DFT results

LDA run on InSiS₃ in P3̄1m, -0.5% biaxial strain in the (0001) plane finished: energy relative to the unstrained structure = 0.520 meV atom⁻¹, average in-plane normal stress (+ tensile, − compressive) = -0.809 GPa
PET-MAD-S 1.6 (machine-learned potential) run on Hf₂PbC MAX phase, -1.5% biaxial strain in the (0001) plane finished: frequency of the lowest Γ-point optical mode (negative values denote imaginary frequencies) = 45.72 cm-1
PBEsol run on Ta5NbN6 in P-62m finished: theoretical energy gap = 0.00 eV
HSE06 run on ordered SrS₀.₅Te₀.₅ in P4/mmm finished: mean atomic volume = 32.9 Å^3/atom
r2SCAN run on ordered ZnS₀.₄Se₀.₆ in Imm2 finished: theoretical minimum direct band gap = 2.089 eV; vs measured: ZnS0.4Se0.6 (alloy, F-43m): band gap 2.83 eV (film, optical transmittance)
r2SCAN run on CsOsF₆ in R3̄ finished: formation energy = -2.43 eV atom⁻¹
r2SCAN0 run on ordered Al₀.₇₅In₀.₂₅As in P4̄3m, at 3 GPa finished: theoretical minimum direct band gap = 2.996 eV
LDA run on Cs₃RbTlBr₅ in P1 (remark: doubtful: it includes the strain energy of another functional's geometry) finished: formation energy = -1.79 eV atom⁻¹
HSEsol run on BeCd3Te4 in I-42m finished: theoretical minimum direct band gap = 1.874 eV
r2SCAN+SOC run on TaW₃ in Immm, -1% biaxial strain in the (001) plane finished: electronic density of states near the Fermi level (within about 0.2 eV) = 0.332 states/eV per atom, average band velocity magnitude at EF = 7.660 10⁵ m/s, energy relative to the unstrained structure = 5.089 meV atom⁻¹, average in-plane normal stress (+ tensile, − compressive) = -5.030 GPa
HSE12s run on LaAlGe in I4₁md, on the lattice of LaNiGe finished: theoretical energy gap = 0.00 eV; vs measured: unstrained LaAlGe (body-centred tetragonal, LaPtSi type, I41md): band gap 0 eV (metallic, no gap)
SevenNet-l3i5 (machine-learned potential) run on Ba₂TiPbO₆ in Amm2 finished: frequency of the lowest Γ-point optical mode (negative values denote imaginary frequencies) = 72.26 cm-1